Calculated properties

formula, space group, system, theory, remark, result, observed
Ta2AlC MAX phase, P63/mmc, -2.4% biaxial strain in the (10-10) plane, PET-OMAD-S (machine-learned potential), without LO-TO splitting, ω_max(Γ) 710 cm-1, -
TaSi2 (tantalum silicide), Cmcm, -, PBEsol, without LO-TO splitting, ω_max(Γ) 441 cm-1, -
InAlWO6 (indium aluminum tungsten oxide), P-31c, +1% equibiaxial strain in (0001), PBEsol, -, lowest zone-centre optic mode frequency (negative when imaginary) 101.0 cm-1; average ε∞ 5.137; static refractive index n(0) averaged over directions 2.266; ne − no -0.131, -
Au2HPS4, P1, -, SOGGA11-X, -, calculated Eg (direct) 4.978 eV, -
RuAl, P213, -, vdW-DF3-opt1, -, mean atomic volume 13.9 A^3/atom, RuAl (Pm-3m): volume 13.39 Å³/atom (diffraction)
AlBAs2, R3m, -1% equibiaxial strain in (0001), PBEsol, -, calculated band gap 0.18 eV, -
AgNa2PoF, P4/mmm, -, LDA, doubtful: the cell and its end members may not have kept one structure, mixing energy relative to Na3PoF and Ag3PoF in the Pm-3m structure -74.65 meV atom⁻¹, -
MoRe3Se2Te6, P3m1, -, HSE06, -, electronic density of states near the Fermi level (within about 0.4 eV) 0.286 states/eV per atom; spin polarisation in the vicinity of the Fermi level 65.54 %; max. atomic spin moment ms 0.995 μB, -
Al3NAs2, I-4m2, +4.5% equibiaxial strain in (001), PET-MAD-S 1.6+D3(BJ) (machine-learned potential), -, mean atomic volume 18.3 A^3/atom, -
β-InSe, P63/mmc, -0.5% uniaxial strain along [11-20], HSE06+D3, -, calculated band gap 1.31 eV, "unstrained InSe (P63/mmc): band gap 1.34 eV (12 K, photoluminescence)"
In2Ga2Se3Te, Cm, +2% biaxial strain in the (100) plane, r²SCAN+D3(BJ), -, mean atomic volume 29.2 A^3/atom, -
InSr2O3F, P4/nmm, -, HSE06, without LO-TO splitting, ω_max(Γ) 650 cm-1, -
Ti3ReNi2, P4/mmm, +3% uniaxial strain along [100], r2SCAN, -, mean atomic volume 14.1 A^3/atom, -
intermetallic HfCuSn, P63mc, -, HSE06, -, calculated band gap 0.00 eV, -
Sn2HfGeO8, Imm2, -, PET-OMat-S+D3(BJ) (machine-learned potential), -, mean atomic volume 11.7 A^3/atom, -
NbHf2CN2, Imm2, -, PBEsol+DMFT, -, largest screened d-shell local moment in the paramagnetic phase 0.088 μB; maximum short-time (τ = 0) d-shell moment 1.635 μB; quasiparticle mass enhancement 1/Z 1.060, -
cubic AlAs, -, -, PET-OMat-S (machine-learned potential), -, directionally averaged lattice thermal conductivity κL at room temperature 75.24 W m⁻¹ K⁻¹; average lattice thermal conductivity of the isotopically pure crystal at room temperature 75.24 W m⁻¹ K⁻¹, "thermal conductivity 84 W/(m K) (sphalerite, 300 K)"
Al3PAs2, P3m1, "+2.4% (0001) biaxial strain, out-of-plane dimension fixed", DD-r²SCANH, -, calculated Eg (direct) 2.866 eV, -
PoTeSe4, C2, -, PET-MAD-S 1.6+D3(BJ) (machine-learned potential), -, mean atomic volume 29.2 A^3/atom, -
ZrGeO4, I41/a, "+1.6% biaxial strain in the (100) plane, other dimensions held", LDA, -, strain-induced change in total energy 7.867 meV atom⁻¹; average of the two in-plane principal stresses (tension taken as positive) 7.913 GPa, -
WSi, P4/nmm, -, r²SCAN+SOC, -, electronic density of states near the Fermi level (within about 0.2 eV) 0.216 states/eV per atom; Fermi velocity averaged over the Fermi surface 4.691 10⁵ m/s, -
YRh2NiB (yttrium rhodium nickel boride), P4/mmm, -, LAK, -, electronic density of states near the Fermi level (within about 0.2 eV) 0.061 states/eV per atom, -
Cs6OTeS, P3m1, -, optPBE-vdW, -, Voigt–Reuss–Hill shear modulus 6.65 GPa; VRH-averaged elastic modulus E 17.36 GPa; highest Gamma-point phonon wavenumber of the calculated cell 224.3 cm-1; Hill-averaged Poisson ratio 0.306; vL (polycrystal) 2.322 km/s; isotropic aggregate VS 1.228 km/s, -
Zn2TiSnO6 (zinc titanium tin oxide), R3, using the Zn2TiGeO6 cell parameters, PBE0+SOC, -, calculated band gap 5.60 eV, -
Eu2FeH6 (europium iron hydride), Fm-3m, +1% equibiaxial strain in (001), r2SCAN, -, magnetic moment 1.56 μB/atom, -
intermetallic CuAl3, P2/c, -, r2SCAN, -, "D_calc 4.084 g/cm³; ⟨dNN⟩ 2.699 angstrom; a-axis lattice constant 4.762 angstrom; unit-cell parameter b 5.538 angstrom; lattice parameter c 4.745 angstrom; ∠(a, c) of the conventional cell 110.1 deg", -
CsInTe2 (cesium indium telluride), C2, -, r2SCAN, -, incompressibility 9 GPa, -
TaNbNi4Al6, I4/mmm, -, PET-OMat-S (machine-learned potential), -, C44 117.6 GPa; Hill-averaged Poisson ratio 0.286; vL (polycrystal) 6.184 km/s; isotropic aggregate VS 3.384 km/s; Debye temperature from elastic constants 470.9 K, -
intermetallic Ti4Ru, I4/m, -, r2SCAN, without LO-TO splitting, ω_max(Γ) 293 cm-1, -
La2AsTe, P4/mmm, -, MS1, -, formation energy from the elements -1.65 eV/atom, -
KP3 (potassium phosphide), I4/mcm, -, r²SCAN+D3(BJ)-ATM, -, lowest zone-centre optic mode frequency (negative when imaginary) 21.27 cm-1; average ε∞ 5.475; static refractive index n(0) averaged over directions 2.340, -
Ga4GeP2Se, I-42m, -, r2SCAN, -, D_calc 4.669 g/cm³; ⟨dNN⟩ 2.405 angstrom; a-axis lattice constant 5.577 angstrom; lattice parameter c 11.26 angstrom; average nearest-neighbor distance at the 4-coordinate P site 2.385 angstrom, -